DFT results

When β-MoGe2 (under uniaxial strain of -0.8% in the [001] direction) is calculated with SevenNet-0 (machine-learned potential) (remark: without LO-TO splitting), the highest-frequency Γ mode without LO–TO splitting is 215 cm-1. When tetragonal platinum sulfide PtS in P42/mmc, No. 131 (under uniaxial strain of -1% in the [100] direction) is calculated with HSE06 (remark: without LO-TO splitting), the highest-frequency Γ mode without LO–TO splitting is 482 cm-1. We ran PET-OMat-S (machine-learned potential) on monoclinic Al2S2Se in Cc, No. 9 (remark: without LO-TO splitting) and found that its highest-frequency Γ mode without LO–TO splitting is 488 cm-1. We ran LDA on trigonal magnesium lanthanum copper phosphide MgLaCuP2 in P3m1, No. 156 (remark: without LO-TO splitting) and found that its highest-frequency Γ mode without LO–TO splitting is 386 cm-1. When trigonal niobium carbide Nb2C in P-3m1, No. 164 (+2.4% biaxial (10-10) strain at constant perpendicular cell length) is calculated with PBEsol (remark: without LO-TO splitting), the highest-frequency Γ mode without LO–TO splitting is 622 cm-1. We ran LDA on CuAu-type NbIr (remark: without LO-TO splitting) and found that its highest-frequency Γ mode without LO–TO splitting is 210 cm-1. We ran PBEsol on chalcopyrite CuBSe2 (under uniaxial strain of -1.5% in the [110] direction) (remark: without LO-TO splitting) and found that its highest-frequency Γ mode without LO–TO splitting is 591 cm-1. We ran PET-OMAD-S (machine-learned potential) on monoclinic cesium aluminum selenide CsAlSe3 in Cc, No. 9 (+1.6% biaxial (001) strain at constant perpendicular cell length) (remark: without LO-TO splitting) and found that its highest-frequency Γ mode without LO–TO splitting is 390 cm-1. We ran PET-OMat-S (machine-learned potential) on orthorhombic Sc2ZrPdCu2Al3 in Amm2, No. 38 (remark: without LO-TO splitting) and found that its highest-frequency Γ mode without LO–TO splitting is 320 cm-1. When cubic Mg6GeO8 in Fm-3m, No. 225 (-4.5% equibiaxial strain in (001)) is calculated with PBEsol (remark: without LO-TO splitting), the highest-frequency Γ mode without LO–TO splitting is 652 cm-1. When triclinic scandium oxide ScO2 in P-1, No. 2 is calculated with PBEsol (remark: without LO-TO splitting), the highest-frequency Γ mode without LO–TO splitting is 1038 cm-1. We ran r2SCAN on wurtzite SiGe in P63mc, No. 186 (remark: without LO-TO splitting) and found that its highest-frequency Γ mode without LO–TO splitting is 413 cm-1. Experiment gives Si0.5Ge0.5 (diamond-type random alloy, Fd-3m) a highest zone-centre phonon of 490 cm⁻¹ (film, 300 K, Raman scattering). We ran SevenNet-0 (machine-learned potential) on KTlIn2Cl4 in P2/m (remark: without LO-TO splitting) and found that its highest-frequency Γ mode without LO–TO splitting is 164 cm-1. We ran r2SCAN on SnGeO4 in Pmmm (+1.5% uniaxial strain along [100]) (remark: without LO-TO splitting) and found that its highest-frequency Γ mode without LO–TO splitting is 861 cm-1. We ran r2SCAN on Rb2CuBr3Cl in Amm2 (on the lattice of Rb2AgBr3Cl) (remark: without LO-TO splitting) and found that its highest-frequency Γ mode without LO–TO splitting is 271 cm-1. We ran HSE06 on trigonal Y3Sb2Te in P-3m1, No. 164 (remark: without LO-TO splitting) and found that its highest-frequency Γ mode without LO–TO splitting is 179 cm-1. We ran r2SCAN on rhombohedral yttrium indium sulfide Y2In2S in R-3m, No. 166 (+1% equibiaxial strain in (0001)) (remark: without LO-TO splitting) and found that its highest-frequency Γ mode without LO–TO splitting is 309 cm-1. When Ag2Ga2S3Te in C2 (-0.75% biaxial strain in the (010) plane) is calculated with PET-OMat-S (machine-learned potential) (remark: without LO-TO splitting), the highest-frequency Γ mode without LO–TO splitting is 320 cm-1. We ran HSE06 on orthorhombic Ru5Ga intermetallic in Cmmm, No. 65 (fixed Fe5Ga cell) (remark: without LO-TO splitting) and found that its highest-frequency Γ mode without LO–TO splitting is 345 cm-1. When monoclinic lead mercury tin selenide PbHgSn2Se4 in C2/m, No. 12 is calculated with PET-MAD-S 1.6 (machine-learned potential) (remark: without LO-TO splitting), the highest-frequency Γ mode without LO–TO splitting is 144 cm-1. We ran PBEsol on MnCo2Ge in Fm-3m (-3% biaxial strain in the (001) plane) (remark: without LO-TO splitting) and found that its highest-frequency Γ mode without LO–TO splitting is 291 cm-1. We ran LDA on hexagonal SrHSI in P63mc, No. 186 (remark: doubtful: it relaxed to a cell whose proportions differ from the given one's by over 8%; without LO-TO splitting) and found that its highest-frequency Γ mode without LO–TO splitting is 2515 cm-1. When orthorhombic K2TeS2 in Cmc21, No. 36 (fixed Rb2TeS2 cell) is calculated with PET-OMat-S (machine-learned potential) (remark: without LO-TO splitting), the highest-frequency Γ mode without LO–TO splitting is 325 cm-1. We ran HSE06 on trigonal Pt3Pd2 intermetallic in P-3m1, No. 164 (fixed Pt3Au2 cell) (remark: without LO-TO splitting) and found that its highest-frequency Γ mode without LO–TO splitting is 162 cm-1.